[HSE06] LiMgAsO4 (space group Pnma): theoretical bandgap energy = 5.81 eV
[PBEsol, quasi-harmonic to first order] ScNb4GaSi3 (space group P-1): PBEsol coefficient of linear thermal expansion (CLTE) at 300 K, averaged over the three axes = 7.0 ppm/°C, average linear thermal expansion coefficient from 300 to 1000 K calculated with PBEsol = 7.7 ppm/°C, average Grüneisen parameter at 300 K (PBEsol) = 1.55, isochoric thermal pressure coefficient at 300 K calculated with the PBEsol functional = 3.52 MPa/K
[Boltzmann equation in PET-MAD, on a structure that the potential relaxed and DFT didn't] AlTaO4 (space group I41md), temperature: 300: mean LTC at 300 K (phonon Boltzmann equation, machine-learned force field) = 10.47 W/m-K, κL along the highest-κL direction (BTE, MLIP, 300 K) = 13.32 W/m-K, lowest directional lattice thermal conductivity at 300 K from the Boltzmann transport equation with a machine-learning interatomic potential = 9.04 W/m-K, lattice thermal conductivity anisotropy ratio κ_max/κ_min at 300 K (BTE, machine-learned potential) = 1.47, mean lattice contribution to the thermal conductivity at 300 K with all elements monoisotopic (Boltzmann equation, machine-learnt potential) = 10.47 W/m-K, mode-averaged relative phonon linewidth ⟨Γ/ω⟩ (MLFF + BTE, 300 K) = 1.9 % [measured: AlTaO4 (C2/m): thermal conductivity 3.9 W/(m K) (polycrystal, 94.5% dense, 298 K, laser flash with DSC heat capacity)]
[HSE06] MgBeCl4 (space group Cmcm): magnetic moment = 0.00 μB/atom
[PBEsol] dolomite-type BaSn(BO3)2: theoretical density = 4.83 g/cm^3
[r2SCAN+rVV10] CsI3O2 (space group R-3m): theoretical density = 5.08 g/cm^3, decomposition energy (negative if stable) = 174 meV atom⁻¹, cohesive energy of the solid = 2.45 eV/atom
[PBEsol] RaSr2Ca (space group R-3m): theoretical density = 3.52 g/cm^3, density of states at the Fermi level = 1.38 per eV per atom
[r2SCAN+rVV10] PtTl2Se (space group I4/mcm): formation enthalpy = 0.04 eV/atom